When Rb2CdHfSe4 (space group #187) is calculated with PBE, the volume is 36 Å³ per atom.
We ran PBEsol on In6Sn (space group C2/m) and found that its calculated band gap is 0.0 eV.
We ran PBE on Cu2Te (copper(I) telluride) (space group #15) and found that its volume is 25 Å³ per atom.
We ran PBE on a sheet of SnMoSe4 (+0.8% uniaxial strain in its plane, at right angles to a shortest lattice vector) and found that its transverse strain in the plane is -0.321 %.
When AlB5P6 (space group #38) is calculated with rev-vdW-DF2, the density of states within about 0.4 eV of the Fermi level is 0.063 states/eV per atom.
We ran GFN1-xTB (tight binding) on hexagonal boron nitride ((0001) plane strained biaxially by -1%) and found that its volume is 9 Å³ per atom. In the lab, unstrained BN (P63/mmc) shows a volume of 9.04 Å³/atom (diffraction).
When Ni3Pt2Mn (space group #123) is calculated with PBEsol, the energy of formation is 0.0 eV per atom.
We ran PBEsol on Ta6O13 (space group #12) ((001) plane strained biaxially by +2.4%) and found that its density of states within about 0.4 eV of the Fermi level is 0.279 states/eV per atom, its energy relative to the unstrained cell is 19.30 meV/atom and its mean in-plane stress, positive in tension is 9.044 GPa.
When zinc-blende SiGe (space group F-43m) (-2% uniaxial strain along [111]) is calculated with Tersoff (force field), the volume is 21 Å³ per atom.
When NaCl-type barium telluride (ε_[001] = +1.2%, uniaxial) is calculated with PBEsol (remark: without LO-TO splitting), the top optical phonon is 98 cm⁻¹.
When LaSi2TaO8 (space group #119) (pressure: 7.5 GPa) is calculated with HSE03, the calculated smallest direct gap is 4.660 eV.
We ran PBE on SrBaRu2O6 (space group Fm-3m) (at 4 GPa) and found that its volume is 13 Å³ per atom.
When TiCoCu2Al2 (space group #38) is calculated with PBE, the density is 5.991 g/cm³, the mean distance to the nearest neighbour is 2.489 Å, the lattice constant a is 4.145 Å, the lattice constant b is 4.026 Å, the lattice constant c is 9.562 Å and the mean distance from the Cu site to its 12 nearest neighbours is 2.689 Å.
We ran LDA on vacancy-ordered double perovskite rubidium hexachlorotellurate ((001) plane strained biaxially by -1.2%) and found that its volume is 26 Å³ per atom. When unstrained Rb2TeCl6 (Fm-3m) is measured, the volume is 29.66 Å³/atom (diffraction).
When InGa4YN6 (space group #156) ((0001) plane strained biaxially by -1%) is calculated with PET-OMat-S (machine-learned potential), the volume is 13 Å³ per atom.
When Fe (space group I4/mmm) is calculated with WC, the density of states within about 0.4 eV of the Fermi level is 1.310 states/eV per atom and the largest spin moment on one atom is 1.265 μB. Experiment gives Fe (fcc, Fm-3m) an ordered moment of 0.7 μB (for Fe, metastable fcc phase).
When HfTaSi4 (space group #38) (at the lattice parameters of TiTaSi4) is calculated with PBEsol, the calculated band gap is 0.0 eV.
We ran r2SCAN on LaPt5 (space group #191) (shear strain of +1.8% between the [1-100] and [11-20] directions) and found that its calculated band gap is 0.0 eV. Experimentally, unstrained LaPt5 (CaCu5 type, P6/mmm) has a band gap of 0 eV (a metal, no gap).
When a sheet of InBCO is calculated with PBEsol (remark: without LO-TO splitting), the top optical phonon is 837 cm⁻¹.
When CsMn2P2 (space group I4/mmm) (-1.6% biaxial strain in the (001) plane) is calculated with PBEsol, the volume is 20 Å³ per atom. Experiment gives unstrained CsMn2P2 (I4/mmm) a volume of 23.87 Å³/atom (diffraction).
When RhTe2 (rhodium ditelluride) (space group #58) is calculated with PBEsol, the density of states within about 0.2 eV of the Fermi level is 0.726 states/eV per atom.
When a nanosheet of Mo3S5Te is calculated with HSE06@PBE, the calculated smallest direct gap is 2.213 eV.
When ordered Ti2In0.5Al0.5N (space group #187) ((11-20) plane strained biaxially by +2.4%) is calculated with LDA, the density of states within about 0.2 eV of the Fermi level is 0.504 states/eV per atom.
When Re2Pt2SnSb (space group R3m) is calculated with PBEsol, the volume is 19 Å³ per atom.